Computed values

Q: What does PW91 give for a sheet of Ge2TeS?
A: The electron affinity is 3.39 eV.

Q: What does PBE give for the (11-20) facet of wurtzite CdS [P63mc] (4.1 Å thick)?
A: The electron affinity is 3.60 eV.
Measurements on CdS (P63mc) find an electron affinity of 4.8 eV (single crystal, photoemission).

Q: What does revPBE+D3(BJ) give for the (110) facet of zincblende AlP (7.7 Å thick)?
A: The electron affinity is 4.38 eV.

Task: estimate the PBE result for the (11-20) facet of ordered Sn0.5Ge0.25Si0.25 [R3m] (H-terminated 6.4 Å slab).
Answer: electron affinity 3.47 eV

Q: What does HSE06 give for the (100) facet of In3PAsSb [Imm2] (6.5 Å thick)?
A: The electron affinity is 4.43 eV.

Task: estimate the rev-vdW-DF2 result for a 2D sheet of WO2Cl2 [Pmc21] (2-layer).
Answer: electron affinity 6.24 eV

Task: estimate the PBEsol result for a 2D sheet of ordered Hf0.5Zr0.5NCl.
Answer: electron affinity 4.54 eV

Task: estimate the HSE06@PBE result for a thin (11-20)-oriented layer of ordered Mg0.5Zn0.5Se (~8 Å thick, outermost Se replaced by Te).
Answer: electron affinity 3.26 eV

Task: estimate the r2SCAN result for the (11-20) surface of In2AlSb3 [P3m1] (6.8 Å film).
Answer: electron affinity 4.51 eV

Task: estimate the LDA result for a 2D sheet of ordered InSe0.5S0.5 [P-3m1] (2-layer).
Answer: electron affinity 5.16 eV

Task: estimate the PBE0@PBE result for a sheet of PbBr2 [P-3m1] (2 layers).
Answer: electron affinity 3.68 eV

Q: What does PBEsol give for the (001) facet of KAgSiO3 [C2/c] (7.5 Å thick)?
A: The electron affinity is 2.89 eV.

Q: What does PBE give for the (11-20) facet of ordered Cd0.5Zn0.5S [P3m1] (6.0 Å thick)?
A: The electron affinity is 3.89 eV.

Task: estimate the HSE06@PBE result for the (001) facet of GeSiN2O [P21] (19.2 Å thick).
Answer: electron affinity 3.20 eV

Q: What does PBE give for a thin (11-20)-oriented layer of AsP (ca. 9 Å thick)?
A: The electron affinity is 4.85 eV.

Task: estimate the LDA result for a 2D sheet of ordered GeS0.5Se0.5 [P21/m] (3-layer).
Answer: electron affinity 3.85 eV